Computed values

cubic diamond (C), (111) surface, H-capped slab of thickness 16.4 Å
functional: PBE+D2
electron affinity: 0.81 eV

(100)-oriented Ga$_2$AlAs$_3$ surface (I$\bar{4}$m2), 6.1 Å thin film
functional: HSEsol
electron affinity: 4.71 eV

ReAg$_2$Cl$_6$ (R$\bar{3}$), two-dimensional (2D) nanosheet, 2-layer slab
functional: LDA
electron affinity: 5.88 eV

ordered W$_{0.5}$Mo$_{0.5}$S$_{0.5}$Te$_{1.5}$ (C2/m), two-dimensional (2D) nanosheet, 2-layer slab
functional: PBE
electron affinity: 4.08 eV

VCrBr3Cl3, sheet
functional: MS2
remark: doubtful
electron affinity: 5.14 eV

(11$\bar{2}$0)-oriented ordered Sn$_{0.25}$Si$_{0.75}$ surface (P3m1), H-capped slab of thickness 8.1 Å
functional: PBE
electron affinity: 3.27 eV

Sr2PH (P3m1), (11-20) surface, 4.4 Å film
functional: PBEsol
electron affinity: 1.78 eV

GeSb$_2$Se$_2$Te$_2$ (R3m), two-dimensional (2D) nanosheet, 1 layer thick
functional: LDA
remark: doubtful
electron affinity: 4.70 eV

Ga2NP (P3m1), (11-20) surface, 3.6 Å film
functional: PBEsol
electron affinity: 3.16 eV

ordered In$_{0.5}$Ga$_{0.5}$S (P6$_3$mc), two-dimensional (2D) nanosheet, 2-layer slab
functional: PBE+D3
remark: doubtful
electron affinity: 4.83 eV

Sb2Ge3O9, Al substituting for Ge in a sheet, 1 in 6
functional: HSE06@PBE
electron affinity: 6.19 eV

(100)-oriented ferroelectric orthorhombic HfO$_2$ surface, 10.4 Å thin film
functional: RPBE
electron affinity: 2.58 eV
experiment: HfO2 (phase not stated): electron affinity = 2.7 eV

(10$\bar{1}$0)-oriented ordered Cs$_{0.5}$Rb$_{0.5}$Cl surface (P$\bar{3}$m1), 16.0 Å thin film
functional: PW91
electron affinity: 1.82 eV

(11$\bar{2}$0)-oriented NaNbO$_3$ surface (R3c), 11.0 Å thin film
functional: BLYP
electron affinity: 3.60 eV

4H-CdI2 (P63mc), sheet, 3 layers
functional: PBE+D3(BJ)
electron affinity: 3.98 eV

(110)-oriented NaCl-type SrTe surface, 7.0 Å thin film
functional: PBEsol
electron affinity: 2.83 eV
experiment: SrTe (Fm-3m): electron affinity = 2.4 eV (temperature dependence of conductivity and thermionic emission)

(11$\bar{2}$0)-oriented SnSi$_2$Ge$_3$ surface (P3m1), H-capped slab of thickness 8.0 Å
functional: PBEsol
electron affinity: 3.40 eV

(11$\bar{2}$0)-oriented ordered In$_{0.5}$Al$_{0.5}$Sb surface (P3m1), 6.7 Å thin film
functional: WC
electron affinity: 4.45 eV

(001)-oriented ordered Hf$_{0.5}$Ti$_{0.5}$O$_2$ surface (C2/m), 19.6 Å thin film
functional: PBE
electron affinity: 3.53 eV

WMoS4 (Pmma), sheet, 3 layers
functional: LAK
electron affinity: 4.26 eV

(0001)-oriented SnO$_2$ surface (P3$_1$21), 8.3 Å thin film
functional: PBEsol
electron affinity: 5.61 eV
experiment: SnO2 (rutile, P42/mnm): electron affinity = 4.5 eV (approximate, from conduction band minimum versus vacuum)

(110)-oriented Si$_2$N$_2$O surface (Cmc2$_1$), 4.7 Å thin film
functional: PBEsol
electron affinity: 3.44 eV

Ga8Se5S3, sheet
functional: HSE06@PBE
remark: doubtful
electron affinity: 3.39 eV

(010)-oriented Au$_2$S$_3$ surface (Fdd2), 7.2 Å thin film
functional: HSE06@PBE
electron affinity: 4.70 eV